First-principles data

At the r²SCANh level, the (110) surface of Sc2AlN3 (I4/mmm) (11.0 Å film) shows an ionization potential of 4.14 eV.
At the rev-vdW-DF2 level, a sheet of gamma-GaSe (R3m) (1 layer) shows an ionization potential of 6.00 eV. As measured, GaSe (P-6m2) has an ionisation energy of 5.4 eV (ultraviolet photoemission in ultrahigh vacuum).